First-principles data

Crystal; Symmetry; Case; Theory; Remark; Result; experiment
CrWO4; C2/m; temperature: 300; Boltzmann equation in r²SCAN; without scattering by spins; "mean lattice thermal conductivity at 300 K by the Boltzmann equation in r2SCAN 34.87 W/(m K); lattice thermal conductivity in r2SCAN at 300 K in the worst direction 24.74 W/(m K); ratio of the lattice thermal conductivity in r2SCAN at 300 K in the best direction to that in the worst 2"; -
calcium oxide CaO2; C2/c; -; HSE06; -; calculated band gap 5.19 eV; -
potassium magnesium antimonide K2MgSb; P4/nmm; -; r2SCAN; -; "width of the clear window above the lowest plasmon 0.53 eV; width of the hyperbolic range of photon energy 0.63 eV; chroma C* 8; lightness L* 50; redness a* 5; yellowness b* -6"; -
Sn3Mn8Ca4Na4Sb5; P4mm; -; r2SCAN; -; "shear modulus 26 GPa; Young's modulus 66 GPa"; -
Pt2TiO6; P321; -; r²SCAN+U; -; bulk modulus 244 GPa; -
cesium zinc beryllium telluride Cs4Zn5BeTe8; I222; -; r2SCAN; -; calculated least direct gap 2.26 eV; -
lanthanum vanadium oxide La3VO6; Cmc2_1; -; Boltzmann equation in r²SCAN+U; -; "share of the lattice thermal conductivity that is tunnelling between modes at 300 K by the Boltzmann equation in r2SCAN+U 15.45 %; mean width of the phonons, as a share of their frequency, in r2SCAN+U at 300 K 2.9 %"; -
LiCu2TaS4; P-42m; temperature: 300; HSE06; -; "lattice thermal conductivity in its best direction at 300 K by the Boltzmann equation in HSE06 5.45 W/(m K); mean lattice thermal conductivity with one isotope of each element at 300 K by the Boltzmann equation in HSE06 4.29 W/(m K); share of the heat-carrying phonons' scattering that is by four-phonon collisions at 300 K by the Boltzmann equation in HSE06 12.1 %; free path beyond which half of the heat is carried at 300 K by the Boltzmann equation in HSE06 97.7 nm; lattice thermal conductivity along a at 300 K by the Boltzmann equation in HSE06 5.45 W/(m K); lattice thermal conductivity along b at 300 K by the Boltzmann equation in HSE06 5.45 W/(m K)"; -
Ni2InAs; Pmmn; -; r2SCAN; -; "shear modulus 44 GPa; Young's modulus 118 GPa"; -
Zn2AlTaN4; Pm; -; r2SCAN; -; "lattice thermal conductivity along a at 300 K by the Boltzmann equation in r2SCAN 8.36 W/(m K); lattice thermal conductivity along b at 300 K by the Boltzmann equation in r2SCAN 13.82 W/(m K); lattice thermal conductivity along c at 300 K by the Boltzmann equation in r2SCAN 8.53 W/(m K); free path beyond which half of the heat is carried at 300 K by the Boltzmann equation in r2SCAN 55.2 nm; mean lattice thermal conductivity with one isotope of each element at 300 K by the Boltzmann equation in r2SCAN 10.38 W/(m K); share of the heat-carrying phonons' scattering that is by four-phonon collisions at 300 K by the Boltzmann equation in r2SCAN 7.3 %"; -
silver bismuth oxide AgBiO2; Aem2; -; HSE06 with spin-orbit coupling; -; excess of the least direct gap over the band gap with spin-orbit coupling in HSE06 0.06 eV; -
gallium antimonide GaSb; Pbcm; -; r²SCAN+rVV10; -; bulk modulus 41 GPa; GaSb (zincblende, F-43m): bulk modulus 56 GPa
indium chromium telluride InCrTe2; P-3m1; -; r2SCAN; -; "largest atomic moment 3.40 μB; magnetisation 0.00 T; size of the spin polarisation at Fermi level 0.00 %; lead of parallel spins over the best other order -11 meV per magnetic atom"; -
YHfZr4GeNbO16; P-42m; -; r2SCAN; -; net moment 0.00 μB per atom; -
Ca2MgC3O9; C2; temperature: 300; Boltzmann equation in r²SCAN; -; mean width of the phonons, as a share of their frequency, at 300 K by the Boltzmann equation in r2SCAN 8.10 %; -
SnCd3Cu9Sb3S13; R3; -; HSE06; -; net moment 0.00 μB per atom; -
Cd2AsI; P-4m2; -; r²SCAN+rVV10; -; calculated Kane energy of the transition across the least direct gap 10.36 eV; -
FeIn intermetallic; P4/mmm; -; r2SCAN; -; "largest atomic moment 2.83 μB; magnetisation 0.00 T; size of the spin polarisation at Fermi level 0.00 %; lead of parallel spins over the best other order -81 meV per magnetic atom"; -
BiIrSe; P213; (210) surface; r2SCAN; -; ionization potential 4.66 eV; -
K2ZnSnTe4; I-42m; -; r²SCAN+rVV10; -; "density 4.93 g/cm³; energy above competing phases -8 meV/atom; cohesive energy 2.90 eV/atom"; -
ZnAs2; P41212; -; r²SCAN+rVV10; -; energy of formation -0.20 eV per atom; ZnAs2 (P21/c): formation enthalpy -73.61 kJ/mol (emf of a molten-salt cell)
SiF2; Cmcm; -; r²SCAN with independent particles and HSE06's gap, at 589 nm; -; "birefringence at 589 nm, if that lies below the direct gap 0.842; refractive index at 589 nm, if that lies below the direct gap 1.76"; -
platinum tin selenide PtSn2Se6; R-3; carriers: electrons, per-atom: 0.05; r2SCAN; -; "superconducting temperature with 0.05 electrons per atom in r2SCAN 0.0 K; superconducting temperature by anisotropic theory with 0.05 electrons per atom in r2SCAN 0.0 K; electron-phonon coupling λ with 0.05 electrons per atom in r2SCAN 0.31; logarithmic mean energy of the phonons that couple with 0.05 electrons per atom in r2SCAN 14.0 meV"; -
rubidium barium phosphide RbBaP; P4/nmm; -; G0W0@r²SCAN; -; "least direct gap by G0W0 from r2SCAN 1.82 eV; excess of the least direct gap over the band gap by G0W0 from r2SCAN 0.01 eV"; -
Ta2O3; R-3; -; r2SCAN; -; "density 10.00 g/cm³; energy above competing phases 17 meV/atom; cohesive energy 7.48 eV/atom"; -
zinc beryllium telluride ZnBe3Te4; C2; -; r2SCAN; -; net moment 0.00 μB per atom; -
Co2NiSi6; P-3m1; -; r²SCAN, for the best-conducting or the mean polarisation; above a zero of ε1 at 1.67 eV that is too damped to count; energy of the lowest plasmon for the best-conducting or the mean polarisation 20.98 eV; -
HgIn2Te4; R3; -; HSE06; -; calculated least direct gap 1.54 eV; HgIn2Te4 (phase not stated): smallest direct gap 0.94 eV
palladium chromium fluoride PdCrF6; P-1; -; Boltzmann equation in the hybrid HSE06; without scattering by spins; "ratio of the lattice thermal conductivity in HSE06 at 300 K in the best direction to that in the worst 1.7; lattice thermal conductivity in HSE06 at 300 K in the worst direction 7.10 W/(m K); mean lattice thermal conductivity at 300 K by the Boltzmann equation in HSE06 9.38 W/(m K)"; -
magnesium cobalt aluminum boride MgCoAlB6; Pmma; -; r2SCAN; -; volume 8.4 Å³ per atom; -
bismuth titanium vanadium oxide BiTiVO6; P2_12_12; -; r2SCAN; -; net moment 0.00 μB per atom; -
thallium titanium tin oxide Tl4TiSnO6; Pmn2_1; -; r²SCAN+U; -; density 7.25 g/cm³; -